Within r2SCAN+rVV10, C14H32N6 (#2) is found to have a bulk over shear modulus of 1.77, a longitudinal sound speed of 4.50 km/s, a transverse sound speed of 2.55 km/s, a mean sound speed of 2.84 km/s, a Debye temperature of 436 K and a minimum lattice thermal conductivity of 1.4 W/(m K).

Within HSE, TcH6F12 (#148) is found to have a calculated least direct gap of 2.05 eV.

Mg5PtAg4 (#123) was studied in r²SCAN, where its elastic constant (C11) equals 94.8 GPa, its elastic constant (C12) equals 72.6 GPa, its elastic constant (C13) equals 70.3 GPa, its elastic constant (C33) equals 87.7 GPa, its elastic constant (C44) equals 59.4 GPa and its elastic constant (C66) equals 54.0 GPa.

WRh2Pt (#139) was studied in r²SCAN, where its interband ε2 (3 eV) equals 36 and its interband ε2 (5 eV) equals 7.7.

Within HSE, PaON (Pnma) is found to have a calculated least direct gap of 3.39 eV, a calculated band gap with spin-orbit coupling of 3.13 eV and a calculated least direct gap with spin-orbit coupling of 3.34 eV.

Within r2SCAN+rVV10, Y4Sb2AsSe (#10) is found to have a reflectance (450 nm) of 34 %, a reflectance (550 nm) of 34 %, a reflectance (633 nm) of 34 % and a reflectance (650 nm) of 33 %.

Li2V6O13 (#12) was studied in r2SCAN+U, where its formation energy equals -2.4 eV per atom.

Within r²SCAN, Na2CrUS4 (#10) is found to have a magnetic moment of 0.8 μB per atom.

ScMg2Ni (#139) was studied in r²SCAN, where its states at the Fermi level equals 0.61 per eV per atom.

Ni6CuZn2 (#12) was studied in r²SCAN, where its log moment slope with log volume equals 1.87 and its hydrostatic bulk modulus equals 189 GPa.

La2PtZn3Ge4 (P-4m2) was studied in r²SCAN, where its mean Bader charge (La) equals 1.54 e, its mean Bader charge (Pt) equals -1.14 e, its mean Bader charge (Zn) equals 0.06 e and its mean Bader charge (Ge) equals -0.53 e.

VPdPt2 (P4/mmm) was studied in r²SCAN, where its sizes of spin moments (with spin-orbit coupling, V) equals 1.63 μB, its sizes of spin moments (with spin-orbit coupling, Pt) equals 0.15 μB and its net spin moment (with spin-orbit coupling) equals 1.35 μB per formula unit.

Within r2SCAN+U, SrU(BO3)2 (#148) is found to have a magnetic moment of 0.2 μB per atom.

Within r2SCAN shifted to the HSE06 gap, alpha-Al2O3 is found to have a refractive index at 589 nm (across c) of 1.72 and a refractive index at 589 nm (along c) of 1.71. In the lab, it shows a refractive index of 1.766 (ruby, at 632.8 nm, in the basal plane, ruby) and a refractive index of 1.76 (at 590 nm, along c).

Within r2SCAN+rVV10, C12H14N4O2 (#14) is found to have an electron effective mass of 3.80 electron masses.

Within r²SCAN, BaLaPd2P2 (P-3m1) is found to have a shear modulus of 39.4 GPa, a Young's modulus of 103 GPa, a Poisson ratio of 0.30, a density of 6.70 g/cm³, a hydrostatic bulk modulus of 86.2 GPa and a universal anisotropy index of 0.20.